Computed values

Formula, Space group, Case, Functional, Remark, Calculated bandgap [eV], observed
RaTe, -, "(110) film, about 13 Å thick, with Sr for the outermost Ra", HSE03, -, 1.8, -
AgNa2PO4, "I-42m, no. 121", "(100) surface, 9.6 Å film", PBEsol, -, 1.2, -
Pd6Ti2HfMg3, "Cmmm, no. 65", -, PBEsol, -, 0.0, -
SnZn6Sc6Si2, "C2/m, no. 12", -, LDA, -, 0.0, -
In2Te3, "R-3c, no. 167", "(10-11) surface, 6.1 Å film", HSE06, -, 1.3, bulk In2Te3 (F-43m): band gap = 1.2 eV
Ga3In3N5As, "Cm, no. 8", -, r2SCAN, -, 0.0, -
Pb2SnS2Te, P-3m1, "(11-20) surface, 8.5 Å film", HSEsol, -, 1.5, -
Co3PdNi, Cmcm, "(010) surface, 11.2 Å film", r2SCAN+rVV10, -, 0.0, -
SnPd2BaSb, "P21/m, no. 11", "(010) surface, 7.0 Å film", HISS, -, 0.0, -
Cd4HgSe5, I-4m2, "(100) surface, 6.5 Å film", HSE06, -, 2.0, -
GeSi3, I-42d, "(110) surface, 15.5 Å film, hydrogen-capped", HSEsol+SOC, -, 1.4, -
Sc4SbBi3, P2/c, "(010) surface, 8.3 Å film", r2SCAN, -, 0.0, -
LaNi9In2, P4/mbm, "(100) surface, 4.1 Å film", PBEsol, -, 0.0, -
Pt3Co, "P4/mmm, no. 123", "(110) surface, 5.8 Å film", PBEsol, -, 0.0, -
BiAu3Mg2, "P4/mmm, no. 123", "(101) surface, 12.7 Å film", HSE06, -, 0.0, -
CdNa2STe, "P3m1, no. 156", "(11-20) surface, 9.1 Å film", MS-PBEl, -, 2.2, -
HfAu2Zn, Fm-3m, "(110) surface, 4.6 Å film", PBEsol, -, 0.0, -
ZrCuP2, "P4/nmm, no. 129", -, MS-B86bl, -, 0.0, -
Al4Nb2Hf, "I4/mmm, no. 139", -, PBEsol, -, 0.0, -
In4BaGe2, "P42/mnm, no. 136", "(001) surface, 8.9 Å film", PBEsol, -, 0.0, -
antifluorite Li2S, -, -, HSE06, -, 4.3, -
AlGaPtSc, "Cmc21, no. 36", -, r2SCAN-L, -, 0.0, -
monoclinic WNiO4, -, -, GW (G0W0 from r2SCAN), not the ground state, 3.6, "band gap = 3.0 eV (monoclinic wolframite, powder, 300 K, optical absorption)"
Ta2RuAl3, P63/mmc, "(10-10) surface, 8.8 Å film", r2SCAN, -, 0.0, -
SrGa5, P6/mmm, -, HSEsol, -, 0.0, -
AuO, I41/a, "(110) surface, 4.8 Å film", r2SCAN, -, 0.0, -
Nb8Ni, I4/mmm, "(100) surface, 19.1 Å film", HSE06, -, 0.0, -
Cu2Ba3O5, "Immm, no. 71", -, HSE06, -, 0.0, -
PtWNb6, "I4/mmm, no. 139", "(100) surface, 6.9 Å film", r2SCAN, -, 0.0, -
Ga2InN2As, "Imm2, no. 44", "(010) surface, 7.3 Å film", PBEsol, -, 0.0, -
CuAg4, "R-3m, no. 166", "(0001) surface, 11.4 Å film", HSE12s, -, 0.0, -
ordered ZrSe1.5Te0.5, "Cm, no. 8", "ultrathin sheet, 2 layers", HSE06+D3, -, 0.5, -